{"compound": "ordered Ta₀.₅Nb₀.₅P", "space_group": "Imm2, no. 44", "system": "(010)-plane biaxial strain: +1%", "method": "r2SCAN0", "computed band gap [eV]": 0.00}
{"compound": "Cs₃LuBr₆ (cesium lutetium bromide)", "space_group": "Fm-3m, no. 225", "method": "MS2", "remark": "doubtful: it includes the strain energy of another functional's geometry", "E_form [eV atom⁻¹]": -1.98}
{"compound": "Nd2O3", "space_group": "P-3m1", "system": "+1.5% biaxial strain in the (0001) plane", "method": "GGA-PBEsol", "net magnetization [μB/atom]": 1.20}
{"compound": "Pt₂NCl", "space_group": "P-4m2, no. 115", "method": "GGA-PBEsol", "volume [Å^3/atom]": 15.0}
{"compound": "In3Al3N5P", "space_group": "P3m1", "system": "+0.75% biaxial strain in the (0001) plane", "method": "r²SCAN", "volume [Å^3/atom]": 14.6}
{"compound": "GaAl3N4", "space_group": "P-43m", "system": "-3% biaxial strain in the (001) plane, other dimensions held", "method": "GGA-PBEsol", "lowest zone-center optical phonon frequency (negative if imaginary) [cm⁻¹]": 242.2, "direction-averaged optical dielectric constant": 4.772}
{"compound": "NbWO₄ (niobium tungsten oxide)", "space_group": "Cmmm, no. 65", "method": "DFT-LDA", "average DOS within approximately ±0.2 eV of the Fermi level [states/eV per atom]": 0.493}
{"compound": "TiMoN (titanium molybdenum nitride)", "space_group": "I4₁md, no. 109", "system": "(001)-plane biaxial strain: +0.8%", "method": "SevenNet-l3i5 (machine-learned potential)", "E_strain [meV atom⁻¹]": 2.100, "average in-plane stress (tensile positive) [GPa]": 3.349}
{"compound": "K₃TaBi₂O₉ (potassium tantalum bismuth oxide)", "space_group": "P4/mmm, no. 123", "system": "cell parameters taken from K₃TaNb₂O₉", "method": "GGA-PBE", "remark": "doubtful", "average DOS within approximately ±0.4 eV of the Fermi level [states/eV per atom]": 0.111}
{"compound": "fcc Co", "method": "GGA-PBE", "volume [Å^3/atom]": 10.9, "experimental value": "volume 11.13 Å³/atom (diffraction)"}
{"compound": "CaZn₂O₃ (calcium zinc oxide)", "space_group": "C2, no. 5", "method": "SevenNet-l3i5 (machine-learned potential)", "remark": "without LO-TO splitting", "ω_max(Γ) [cm⁻¹]": 494}
{"compound": "AgInOS", "space_group": "P3m1, no. 156", "method": "GGA-PBEsol", "lattice parameter a [angstrom]": 3.729, "lattice constant c [angstrom]": 6.373, "ρ [g/cm³]": 5.859, "mean NN distance [angstrom]": 2.295}
{"compound": "intermetallic MoCo₂Al", "space_group": "P4/mmm, no. 123", "method": "BLYP", "remark": "doubtful: it includes the strain energy of another functional's geometry", "E_form [eV atom⁻¹]": -0.25}
{"compound": "ordered PdTe₀.₅Se₁.₅", "space_group": "P2₁, no. 4", "system": "+1% [001] uniaxial strain, lateral dimensions fixed", "method": "GGA-PBEsol", "mean NN distance [angstrom]": 2.562, "minimum first-shell distance around Se [angstrom]": 2.522, "largest Se–ligand distance in the first coordination shell [angstrom]": 2.670}
{"compound": "Ga₄N₃Sb", "space_group": "P3m1, no. 156", "method": "GGA-PBEsol", "volume [Å^3/atom]": 15.0}
{"compound": "Ba3Al2Si2", "space_group": "Immm", "system": "+3% biaxial strain in the (100) plane, other dimensions held", "method": "r²SCAN", "average DOS within approximately ±0.2 eV of the Fermi level [states/eV per atom]": 0.384, "E_strain [meV atom⁻¹]": 14.16, "average in-plane stress (tensile positive) [GPa]": 2.314}